| formula | symmetry | case | theory | result | measured |
|---|---|---|---|---|---|
| YHf₄Co₅ | #123 | - | r²SCAN | lattice constant a 3.144 Å; lattice constant c 16.10 Å; density 11.45 g/cm³; mean distance to the nearest neighbour 2.673 Å | - |
| SrAuSn₂ | #63 | +1% strain applied along the [100] axis | r²SCAN | lattice constant a 4.755 Å; lattice constant b 20.27 Å; lattice constant c 4.617 Å; density 7.791 g/cm³; mean distance to the nearest neighbour 2.932 Å; shortest distance from Au to its first shell of neighbours 2.675 Å | - |
| C₈H₄N₂S₂ | #14 | - | HSE06+D3 | lattice constant a 3.972 Å; lattice constant b 16.04 Å; lattice constant c 7.181 Å; density 1.653 g/cm³; mean distance to the nearest neighbour 1.263 Å; β of the conventional cell 122.4 ° | - |
| rock-salt TlCl | #225 | - | PBEsol | lattice constant a 6.330 Å; density 6.281 g/cm³; mean distance to the nearest neighbour 3.165 Å; shortest distance from Tl to its first shell of neighbours 3.165 Å; longest distance from Tl to its first shell of neighbours 3.165 Å | density = 6.37 g/cm³ (NaCl structure); TlCl (Fm-3m): a = 6.3 Å (film) |
| Rh₃Pt₄ | #71 | under an applied pressure of 4 GPa | r²SCAN | lattice constant a 2.736 Å; lattice constant b 3.860 Å; lattice constant c 19.17 Å; density 17.87 g/cm³; mean distance to the nearest neighbour 2.720 Å; shortest distance from Rh to its first shell of neighbours 2.713 Å | - |
| Mg₂PtPd₃ | #65 | (001) biaxial strain, ε = +2.25% | r²SCAN | lattice constant a 4.106 Å; lattice constant b 12.49 Å; lattice constant c 3.643 Å; density 10.01 g/cm³; mean distance to the nearest neighbour 2.710 Å; shortest distance from Pd to its first shell of neighbours 2.673 Å | - |
| C₁₂H₇NO₃ | #2 | under an applied pressure of 1 GPa | HSE06+D3 | lattice constant a 6.701 Å; lattice constant b 6.839 Å; lattice constant c 10.32 Å; density 1.649 g/cm³; mean distance to the nearest neighbour 1.177 Å; shortest distance from C to its first shell of neighbours 1.078 Å | - |
| AgPtCu₂ | #13 | (001) biaxial strain, ε = +1% | r²SCAN | lattice constant a 4.578 Å; lattice constant b 5.632 Å; lattice constant c 4.743 Å; density 12.48 g/cm³; mean distance to the nearest neighbour 2.651 Å; shortest distance from Pt to its first shell of neighbours 2.647 Å | - |
| Hf₃Zr₃CoBi₂ | #189 | (0001) biaxial strain, ε = +0.5% | r²SCAN | lattice constant a 7.882 Å; lattice constant c 3.630 Å; density 10.93 g/cm³; mean distance to the nearest neighbour 2.828 Å; shortest distance from Bi to its first shell of neighbours 3.031 Å; longest distance from Bi to its first shell of neighbours 3.108 Å | - |
| 8H-ZnS | #186 | (112̄0) biaxial strain, ε = +2.4% | HSE06 | lattice constant a 3.887 Å; lattice constant c 25.66 Å; density 3.937 g/cm³; mean distance to the nearest neighbour 2.364 Å; shortest distance from Zn to its first shell of neighbours 2.363 Å; longest distance from Zn to its first shell of neighbours 2.389 Å | unstrained ZnS (8H, P63mc): a = 3.82, c = 24.96 Å; unstrained ZnS (hexagonal, P63mc): density = 4.09 g/cm³ |
| Cs3RbK2Sb2 | P3m1 | - | HSE06 | lattice constant a 6.252 Å; lattice constant c 11.91 Å; density 3.318 g/cm³; mean distance to the nearest neighbour 3.770 Å | - |
| Cd₃Zn₃SeTe₅ | #10 | - | r²SCAN | lattice constant a 7.173 Å; lattice constant b 4.149 Å; lattice constant c 10.23 Å; density 6.821 g/cm³; mean distance to the nearest neighbour 2.786 Å; β of the conventional cell 91.86 ° | - |